{"compound": "ordered Al0.5In0.5", "space_group": "P4/mmm", "method": "LDA", "average volume per atom [Å^3/atom]": 20.6}
{"compound": "Au2O3", "space_group": "Fdd2", "method": "PBEsol", "average volume per atom [Å^3/atom]": 13.2, "lab value": "volume 12.95 Å³/atom (diffraction)"}
{"compound": "NbO2", "space_group": "P63/mmc", "method": "PBE+D3(BJ)", "average volume per atom [Å^3/atom]": 12.3, "lab value": "NbO2 (I41/a): volume 11.59 Å³/atom (diffraction)"}
{"compound": "ordered Ta0.5Nb0.5C", "space_group": "P-6m2", "method": "SevenNet-l3i5 (machine-learned potential)", "average volume per atom [Å^3/atom]": 13.3}
{"compound": "ordered Cd0.75Zn0.25Te0.5S0.5", "space_group": "Cmm2", "method": "PBEsol", "average volume per atom [Å^3/atom]": 27.7}
{"compound": "CdZn4Se5", "space_group": "Cm", "method": "r²SCAN+rVV10", "average volume per atom [Å^3/atom]": 23.6}
{"compound": "CuPt-ordered Ga0.5Al0.5As", "space_group": "R3m", "method": "PET-OMat-S (machine-learned potential)", "average volume per atom [Å^3/atom]": 23.7}
{"compound": "ScAsSe2Te", "space_group": "R3m", "method": "LDA", "average volume per atom [Å^3/atom]": 23.5}
{"compound": "ZrTiO4", "space_group": "Pmn21", "method": "MACE-MPA-0 (machine-learned potential)", "average volume per atom [Å^3/atom]": 19.5}
{"compound": "Fe2CoNi", "space_group": "Pmmm", "method": "PET-OMat-S (machine-learned potential)", "average volume per atom [Å^3/atom]": 11.3}
{"compound": "vacancy-ordered double perovskite Cs2ZrI6", "method": "MACE-MPA-0 (machine-learned potential)", "average volume per atom [Å^3/atom]": 48.4}
{"compound": "MgZn4S4O", "space_group": "Imm2", "method": "PBEsol", "average volume per atom [Å^3/atom]": 17.8}
{"compound": "TaP", "space_group": "I41md", "method": "PBE", "average volume per atom [Å^3/atom]": 15.9}
{"compound": "face-centered cubic Pd", "method": "PBEsol", "average volume per atom [Å^3/atom]": 14.5, "lab value": "volume 14.71 Å³/atom (diffraction)"}
{"compound": "HfTiO4", "space_group": "P2/c", "method": "PET-MAD-S 1.6 (machine-learned potential)", "average volume per atom [Å^3/atom]": 12.7}
{"compound": "ordered Sc2In0.5Ga0.5", "space_group": "P-6m2", "method": "PBE", "average volume per atom [Å^3/atom]": 22.0}
{"compound": "MgAlSi4", "space_group": "P2/m", "method": "PBE", "average volume per atom [Å^3/atom]": 18.8}
{"compound": "alpha-KBH4", "space_group": "F-43m", "method": "LDA", "average volume per atom [Å^3/atom]": 10.7, "lab value": "KBH4 (P42/nmc): volume 12.01 Å³/atom (diffraction)"}
{"compound": "ordered Sn0.2Ge0.8", "space_group": "C2/m", "method": "PBE", "average volume per atom [Å^3/atom]": 26.2}
{"compound": "SrCaRu2O6", "space_group": "I-42m", "method": "PBEsol", "average volume per atom [Å^3/atom]": 11.5}
{"compound": "ScGaO3", "space_group": "C2/m", "method": "PBE", "average volume per atom [Å^3/atom]": 12.2}
{"compound": "Al3InSb3N", "space_group": "R3m", "method": "TPSS", "average volume per atom [Å^3/atom]": 24.7}
{"compound": "MgZnF4", "space_group": "Cmmm", "method": "SevenNet-0 (machine-learned potential)", "average volume per atom [Å^3/atom]": 11.8}
{"compound": "AlF3", "space_group": "Pm-3m", "method": "PBEsol", "average volume per atom [Å^3/atom]": 11.7, "lab value": "AlF3 (R-3c): volume 10.92 Å³/atom (diffraction)"}
{"compound": "ordered Ba1.5Sr1.5PbS", "space_group": "P-4m2", "method": "SevenNet-0 (machine-learned potential)", "average volume per atom [Å^3/atom]": 38.1}
{"compound": "Ti4CN3", "space_group": "C2/m", "method": "PET-OMat-S (machine-learned potential)", "average volume per atom [Å^3/atom]": 9.8}
{"compound": "alpha-V2O5", "method": "PBEsol", "average volume per atom [Å^3/atom]": 12.6, "lab value": "volume 12.65 Å³/atom (diffraction)"}
{"compound": "Ti4Ta2NbMoC8", "space_group": "Pm", "method": "PET-OMAD-S (machine-learned potential)", "average volume per atom [Å^3/atom]": 10.3}
{"compound": "ScAl3N4", "space_group": "P3m1", "method": "SevenNet-0+D3(BJ) (machine-learned potential)", "average volume per atom [Å^3/atom]": 11.3}
{"compound": "Sn3SiGe4", "space_group": "P-43m", "method": "PBE", "average volume per atom [Å^3/atom]": 27.8}
{"compound": "Pb6S5Se", "space_group": "C2/m", "method": "PET-OMat-S (machine-learned potential)", "average volume per atom [Å^3/atom]": 27.6}
{"compound": "Cu4Zn2ZrGeS8", "space_group": "Amm2", "method": "PET-MAD-S 1.6 (machine-learned potential)", "average volume per atom [Å^3/atom]": 19.2}